## ZrSe2 (space group P-3m1)
PBE+D3(BJ) results
formation enthalpy: -1.34 eV per atom

## TaNbC2 (space group Cm), -1% uniaxial strain along [001]
DFT (PBEsol) results
density of electronic states g(E) within roughly 0.4 eV on either side of the Fermi level: 0.331 states/eV per atom
E_strained − E_unstrained: 1.646 meV/atom
longitudinal stress in uniaxial tension (+) or compression (−): -4.982 GPa

## orthorhombic LiMo3O4 (space group Cmmm), at 20 GPa
DFT (PBE) results
volume per atom: 9.0 Å3/atom

## B2 AuZn (space group Pm-3m), +1% biaxial strain in the (001) plane
DFT (PBE) results
lowest q = 0 optical phonon frequency ν_opt (minus sign if imaginary): 125.9 1/cm

## orthorhombic Pb2HfSnO6 (space group Pmm2), -0.8% uniaxial strain along [100]
GLLB-SC results
calculated bandgap energy: 4.37 eV

## monoclinic ZrTiN2O (space group Cm), -1.6% uniaxial strain along [100]
MACE-MPA-0 (machine-learned potential) results
E_strained − E_unstrained: 0.645 meV/atom
longitudinal stress in uniaxial tension (+) or compression (−): -0.579 GPa

## tetragonal In2GaN3 (space group I-4m2)
GFN1-xTB (tight binding) results
bulk modulus: 84 GPa

## orthorhombic sodium lanthanum titanate (space group Amm2)
DFT (PBE) results
remark: doubtful
hole effective mass m_h* harmonically averaged over directions: 1.421 m_0

## monoclinic GeSi2N4 (space group P21/m), +2% biaxial strain in the (001) plane
DFT (PBE) results
E_strained − E_unstrained: 10.93 meV/atom
average in-plane normal stress (+ tensile, − compressive): 7.645 GPa

## tetragonal anhydrous lithium hydroxide (space group P4/nmm), -0.75% uniaxial strain along [100]
PBE+D3 results
calculated bandgap energy: 4.25 eV

## InAl2AsSb2 (space group Cm)
DFT (PBEsol) results
remark: without LO-TO splitting
highest phonon wavenumber at q = 0 (without LO–TO splitting): 336 1/cm

## LiCu2 (space group P6/mmm)
DFT (PBEsol) results
density of electronic states g(E) within roughly 0.2 eV on either side of the Fermi level: 0.295 states/eV per atom

## ZB indium monophosphide
DFT (PBEsol) results
volume per atom: 25.4 Å3/atom
experiment: volume = 25.03 Å³/atom (diffraction)

## trigonal Zn3SSe2 (space group P-3m1)
DFT (PBEsol) results
calculated bandgap energy: 0.00 eV

## monoclinic Ga5AlN6 (space group Cm)
BLYP+D3(BJ) results
volume per atom: 11.5 Å3/atom

## P2S3 (space group C2/m)
PBE+D3(BJ) results
volume per atom: 18.7 Å3/atom

## spinel zinc indate (space group Fd-3m)
DFT (PBEsol) results
calculated bandgap energy: 1.25 eV

## rhombohedral Cs4BiNbBr12 (space group R-3m)
DFT (PBE) results
remark: doubtful
electron band mass: 3.72 m_0

## trigonal GaB2N2P (space group P3m1)
DFT (PBEsol) results
second-order elastic constant C13: 83.56 GPa
second-order elastic constant C33: 530.2 GPa
second-order elastic constant C44: 130.9 GPa
Poisson's ratio (Voigt–Reuss–Hill average): 0.253
empirically estimated Vickers hardness: 18.69 GPa
v_L (polycrystal): 9.327 km/s

## rocksalt burnt lime
DFT (PBEsol) results
calculated bandgap energy: 3.55 eV
experiment: band gap = 6.9 eV (direct, optical)

## tetragonal CsPbCl2Br (space group P4/mmm)
DFT (LDA) results
hole effective mass m_h* harmonically averaged over directions: 0.195 m_0

## cubic Gd5Ru3Zn2 (space group I213)
PBE+U results
volume per atom: 22.7 Å3/atom

## orthorhombic titanium orthosilicate (space group Cmmm), -2.25% uniaxial strain along [100], other dimensions held
DFT (PBE) results
calculated E_g^dir: 1.063 eV

## monoclinic ZrVSe4 (space group Pc), -3.6% biaxial strain in the (001) plane
hybrid DFT (HSE06) results
net spin moment: 0.18 μB/atom

## hexagonal gold monoselenide (space group P63mc)
DFT (PBE) results
remark: doubtful: it includes the strain energy of another functional's geometry
E − E(C2/m, form 1): 185.4 meV/atom

## LiCoF4 (space group P21/c)
AM05 results
remark: not the ground state
net spin moment: 0.67 μB/atom

## PbBrI, 2D sheet
HSE06@PBE results
remark: doubtful
ionization potential: 7.21 eV

## W2ReO9 (space group Cmmm)
DFT (r2SCAN) results
density of electronic states g(E) within roughly 0.4 eV on either side of the Fermi level: 0.131 states/eV per atom

## monoclinic metallic silver (space group C2/m), +1.2% biaxial strain in the (001) plane
WC results
density of electronic states g(E) within roughly 0.2 eV on either side of the Fermi level: 0.276 states/eV per atom
⟨v_F⟩: 13.83 10⁵ m/s

## rhombohedral Hf3Si3N8 (space group R3), +0.5% uniaxial strain along [1-100]
DFT (PBEsol) results
cell parameter along the c axis: 6.663 angstrom
ρ_calc: 7.554 g/cm³
average nearest-neighbor distance: 1.803 angstrom
minimum distance from Hf to its nearest neighbors: 1.963 angstrom
longest Hf–X distance (X = first-shell neighbor): 2.198 angstrom
mean ε_trans: -0.149 %

## Nb2AlC MAX phase (space group P63/mmc), +0.8% biaxial strain in the (11-20) plane
PET-OMAD-S (machine-learned potential) results
volume per atom: 14.5 Å3/atom

## BaY2Mn2O7 (space group I4/mmm)
PBE+U results
net spin moment: 0.67 μB/atom